{"formula": "Ag2CuSbS4", "sg": "I-42m", "case": "As substituting for S, 1 in 16", "xc": "LDA", "density of states N(E) averaged over approximately E_F ± 0.4 eV [states/eV per atom]": 0.281}
{"formula": "VSnO₂", "sg": "R-3m, rhombohedral", "xc": "PBEsol", "minimum optical phonon frequency ω_min at the Γ point (imaginary modes negative) [cm⁻¹]": 55.37}
{"formula": "Sc₂RhZn", "sg": "Fm-3m, cubic", "xc": "PET-MAD-S 1.6 (machine-learned potential)", "G_Hill [GPa]": 41.03, "E_VRH [GPa]": 109.1, "elastic constant C11 [GPa]": 154.2, "elastic constant C12 [GPa]": 83.18, "elastic constant C44 [GPa]": 45.18, "isotropic Poisson ratio (VRH)": 0.330}
{"formula": "Pd₂CoNiSn₈", "sg": "I4/mmm, tetragonal", "xc": "vdW-DF-cx", "density of states N(E) averaged over approximately E_F ± 0.4 eV [states/eV per atom]": 0.432}
{"formula": "AuSn₅P₄ (100)", "sg": "I4/mmm, tetragonal", "case": "5.9 Å thick film", "xc": "PBEsol", "remark": "doubtful: the cells may differ in a second way, such as a distortion that only some of them made, so their differences needn't come from the stated change", "specific surface energy [J/m²]": 0.7}
{"formula": "AgSnF6", "sg": "P-1", "xc": "r2SCAN", "unit cell dimension a [Å]": 5.164, "lattice parameter b [Å]": 5.167, "unit cell dimension c [Å]": 5.672, "measured": "a = 5.204, b = 5.253, c = 5.632 Å (powder, on the paper's own axes)"}
{"formula": "Ta₂WTeS₅", "sg": "Cm, monoclinic", "xc": "PET-MAD-S 1.6 (machine-learned potential)", "remark": "doubtful: it includes the strain energy of another functional's geometry", "ΔE_mix vs. C2/m Ta₂WTe₆ and C2/m Ta₂WS₆ [meV per atom]": 8.915}
{"formula": "Au5Ag4Zn4", "sg": "I4/m", "case": "(110) surface, 7.1 Å film", "xc": "r2SCAN", "⟨d_NN⟩ [Å]": 2.650, "slab thickness d between the centres of the outermost atoms [Å]": 6.318, "minimum nearest-neighbour distance [Å]": 2.592}
{"formula": "cubic Laves phase TiCo₂", "case": "point defect Cd(Ti), substitution level 1/8", "xc": "LDA", "density of states N(E) averaged over approximately E_F ± 0.4 eV [states/eV per atom]": 1.421}
{"formula": "PtCu6Zn", "sg": "P4/mmm", "xc": "BEEF-vdW", "density of states N(E) averaged over approximately E_F ± 0.4 eV [states/eV per atom]": 0.286}
{"formula": "K₂MgGeS₄ (100)", "sg": "I-42m, tetragonal", "case": "3.8 Å thick film", "xc": "WC", "CBM depth below vacuum [eV]": 3.1}
{"formula": "Ca₂MgTe₂S", "sg": "Immm, orthorhombic", "xc": "r2SCAN", "lowest photon energy hν with α ≥ 10 μm⁻¹ [eV]": 3.472, "optical reflectivity at a wavelength of 589 nm [%]": 20.34, "refractive index n (λ = 589 nm)": 2.643, "imaginary part of the refractive index at 589 nm": 0.000, "refractive index n (λ = 193 nm)": 1.721, "imaginary part of the refractive index at 193 nm": 2.217}
{"formula": "ordered Sn₀.₅Ge₀.₅S₀.₅Te₀.₅", "sg": "Pm, monoclinic", "case": "two-dimensional structure, 1-layer", "xc": "rVV10", "cleaving energy [J/m²]": 0.6}
{"formula": "Sc₃Au₃Zn₂Sn", "sg": "Amm2, orthorhombic", "xc": "r2SCAN", "density of states N(E) averaged over approximately E_F ± 0.4 eV [states/eV per atom]": 0.428}
{"formula": "Sr₂CoTcO₆ (100)", "sg": "I4/m, tetragonal", "case": "5.5 Å thick film", "xc": "PBEsol", "remark": "not the ground state", "net spin moment [μB/atom]": 0.2}
{"formula": "trivanadium heptaoxide", "sg": "Pmmn, orthorhombic", "case": "neutral point defect Va(O) (site 1 of 3), cell size N_atoms = 40", "xc": "MS1", "cell spin magnetic moment [Bohr magnetons]": 6, "maximum local spin moment [Bohr magnetons]": 1.524}